Computed values

According to DFT-PBEsol, IrSi (space group Pm-3m) (remark: without LO-TO splitting) has a highest zone-center phonon of 192 cm⁻¹.
According to SevenNet-l3i5 (machine-learned potential), Na2TaNbO6 (space group R3) has an elastic constant C44 of 41.59 GPa, a Poisson's ratio (Hill average) of 0.295, a longitudinal speed of sound in a polycrystal of 5.655 km/s, a transverse speed of sound in a polycrystal of 3.048 km/s and an elastic Debye temperature of 437.6 K.
At the PBE+D2 level, ordered Ga0.625Al0.375Se (space group P3m1) (ε_biax = +2% in the (0001) plane) shows a computed smallest direct gap of 0.771 eV.
At the DFT-r2SCAN level, rock-salt TaC (space group Fm-3m) shows a bulk modulus of 340 GPa. Measurements on it find a bulk modulus of 283 GPa (rock salt, single crystal, from measured single-crystal elastic constants).
According to DFT-r2SCAN, CoNi3B2 (space group Fmm2) has a density of states within about 0.2 eV of the Fermi level of 0.530 states/eV per atom, a spin polarisation near the Fermi level of -15.36 % and a largest spin moment on one atom of 1.367 μB.
According to PBE+D3(BJ), 1T-HfSe2 (space group P-3m1) (ε_biax = -0.5% in the (0001) plane) has a lattice constant a of 3.697 Å, a lattice constant c of 6.078 Å, a density of 7.765 g/cm³, a mean distance to the nearest neighbour of 2.665 Å, a shortest distance from Hf to its first shell of neighbours of 2.665 Å and a longest distance from Hf to its first shell of neighbours of 2.665 Å. Experiment gives unstrained HfSe2 (P-3m1) a = 3.747 Å and a density of 7.46 g/cm³.
According to DFT-PBEsol, HfWN2 (space group P-6m2) has a density of 15.24 g/cm³, a mean distance to the nearest neighbour of 2.175 Å, a lattice constant a of 2.942 Å, a lattice constant c of 5.675 Å and a mean distance from the W site to its 6 nearest neighbours of 2.134 Å.
At the vdW-DF level, FePd3 (space group Fm-3m) shows a density of states within about 0.2 eV of the Fermi level of 0.655 states/eV per atom, a mean Fermi velocity of 3.039 10⁵ m/s, a spin polarisation near the Fermi level of -55.19 % and a largest spin moment on one atom of 3.374 μB. Measurements on FePd3 (ordered AuCu3 type, Pm-3m) find an ordered moment of 2.73 μB (for Fe).
At the PBEsol+U level, CuSr2O3 (space group Immm) (+1.5% [010] uniaxial strain, lateral dimensions fixed) shows a density of states within about 0.2 eV of the Fermi level of 0.121 states/eV per atom.
According to DFT-PBEsol, Sc2AgSn (space group F-43m) (on the lattice of Li2AgSn) has a density of states within about 0.2 eV of the Fermi level of 1.832 states/eV per atom and a mean Fermi velocity of 1.462 10⁵ m/s.
At the PET-OMat-S (machine-learned potential) level, VTiHf2O8 (space group Pm) shows a shear modulus (Hill average) of 23.60 GPa and a Young's modulus (Hill average) of 65.12 GPa.
According to DFT-PBE, GeSb2Se2Te2 (space group Imm2) (remark: doubtful: it includes the strain energy of another functional's geometry) has a formation energy of -0.07 eV per atom.
According to PET-OMat-S (machine-learned potential), W4HfC5 (space group R-3m) (remark: without LO-TO splitting) has a highest zone-center phonon of 678 cm⁻¹.
According to HSEsol, InAlGa2As2Bi2 (space group Pm) (remark: doubtful: the step to a band edge, which was taken from another method's bands, may not hold here) has a computed band gap of 0.00 eV.
According to DFT-PBE, NbTaCN (space group P4/mmm) (ε_biax = -2.4% in the (001) plane) has a density of states within about 0.2 eV of the Fermi level of 0.362 states/eV per atom, a mean Fermi velocity of 8.861 10⁵ m/s, an energy relative to the unstrained cell of 34.21 meV/atom and a mean in-plane stress, positive in tension of -21.75 GPa.
At the DFT-r2SCAN level, ordered Ba0.75Sr0.25O (space group Pm-3m) (strained +2.25% in shear between [110] and [001]) shows an energy relative to the unstrained cell of 1.222 meV/atom and a shear stress of 0.854 GPa.
At the PET-OMAD-S (machine-learned potential) level, monoclinic TaLaO4 (remark: doubtful: it relaxed to a cell whose proportions differ from the given one's by over 8%) shows a volume of 14.5 Å³ per atom. In the lab, TaLaO4 (P21/c) shows a volume of 13.59 Å³/atom (diffraction).
According to DFT (LDA), SnCdHf4C2 (space group P-6m2) has a density of 12.08 g/cm³, a mean distance to the nearest neighbour of 2.443 Å, a lattice constant a of 3.261 Å, a lattice constant c of 14.47 Å and a mean distance from the Hf site to its 3 nearest neighbours of 2.239 Å.
At the B3LYP level, NaCl-type SrO (external pressure of 20 GPa) shows a computed smallest direct gap of 5.150 eV. In experiments on SrO (NaCl type, Fm-3m) at ambient pressure, the smallest direct gap is 5.79 eV (single crystal, 2 K, direct gap at X point).
At the DFT-PBEsol level, SiO2 (space group C2221) (ε_biax = -2% in the (001) plane) shows an energy relative to the unstrained cell of 2.632 meV/atom and a mean in-plane stress, positive in tension of -1.653 GPa.
At the DFT (LDA) level, CrSb (space group P63/mmc) (external pressure of 7.5 GPa) shows a density of states within about 0.2 eV of the Fermi level of 0.673 states/eV per atom, a mean Fermi velocity of 3.424 10⁵ m/s, a spin polarisation near the Fermi level of 22.34 % and a largest spin moment on one atom of 2.113 μB. When CrSb (hexagonal, P63/mmc) at ambient pressure is measured, the ordered moment is 2.7 μB (for Cr, neutron diffraction).
At the LAK level, YAlN2 (space group P3m1) shows a computed smallest direct gap of 3.125 eV.
According to MACE-MPA-0 (machine-learned potential), Zn2InGaAl2O8 (space group Pm) has a shear modulus (Hill average) of 63.26 GPa and a Young's modulus (Hill average) of 168.8 GPa.
At the DFT-PBE level, hexagonal TiBaS3 (space group P63/mmc) (uniaxial [1-100] strain of -0.5%) shows a lattice constant a of 6.786 Å, a lattice constant c of 5.848 Å, a density of 3.993 g/cm³, a mean distance to the nearest neighbour of 2.626 Å, a shortest distance from S to its first shell of neighbours of 2.433 Å and a longest distance from S to its first shell of neighbours of 2.436 Å. Experimentally, unstrained TiBaS3 (P63/mmc) has a = 6.756, c = 5.798 Å (diffraction).